{"compound": "C4H8N2O3", "space_group": "P2_1", "system": "at 1 GPa", "method": "HSE06+D3", "V/N [Å³/atom]": 8, "experiment": "C4H8N2O3 (P21) at ambient pressure: volume 8.03 Å³/atom (90 K, diffraction)"}
{"compound": "Ta2Nb2SiP7", "space_group": "P1", "method": "PET-OMat-S (machine-learned potential)", "wavenumber of the lowest-lying optical phonon at the Brillouin zone centre (negative if imaginary) [cm⁻¹]": 115.7}